Benchmark for elpasolite Rb2NaFeF6

Volume. Calculations give 16.56 Å³/atom with MACE-MPA-0 (machine-learned potential), 15.98 Å³/atom with DFT-PBE, 14.99 Å³/atom with DFT-PBEsol, 15.02 Å³/atom with DFT-r2SCAN, 15.05 Å³/atom with r²SCAN+U, 15.98 Å³/atom with PBE+U and 16.12 Å³/atom with BLYP. In the lab it is 15.15 Å³/atom (293 K, diffraction).

Lattice constant a. Calculations give 8.614 Å with PBE+U, 8.614 Å with DFT-PBE and 8.422 Å with DFT-r2SCAN. In the lab it is 8.462 Å (single crystal, 293 K, single-crystal X-ray diffraction) and 8.465 Å (cubic elpasolite).